First-principles data

Crystal, Space group, System, expt., Method, Remark, Magnetic moment per atom [μ_B/atom]
GaFeMn2, P4/mmm, -, "GaFeMn2 (tetragonal Heusler (D0_22-type), I4/mmm): saturation moment per atom 0.1775 μB (5 K, magnetometry)", LDA (VWN), -, 1.35
Ca3FeCu2O6, C2/m, -, -, HSE, -, 0.33
GaMn, P2_13, -, -, r²SCAN, -, 1.59
Ni5Ge, P2/m, -, -, r²SCAN, "doubtful: the cells may be in different spin or electronic states, so their differences needn't come from the stated change", 0.37
NiFe7, Im-3m, -, -, HSEsol, -, 2.59
VS2 (vanadium disulfide), R3m, -3.6% uniaxial strain along [1-100], -, rVV10, -, 0.28
MnCuAgSiTe4, I-4, -, -, PBEsol+SOC, -, 0.62
Mn3Ge, P6_3/mmc, -, "Mn3Ge (D0_22, I4/mmm): saturation moment per atom 0.23 μB (298 K, composition Mn3.4Ge)", DFT-LDA, -, 1.16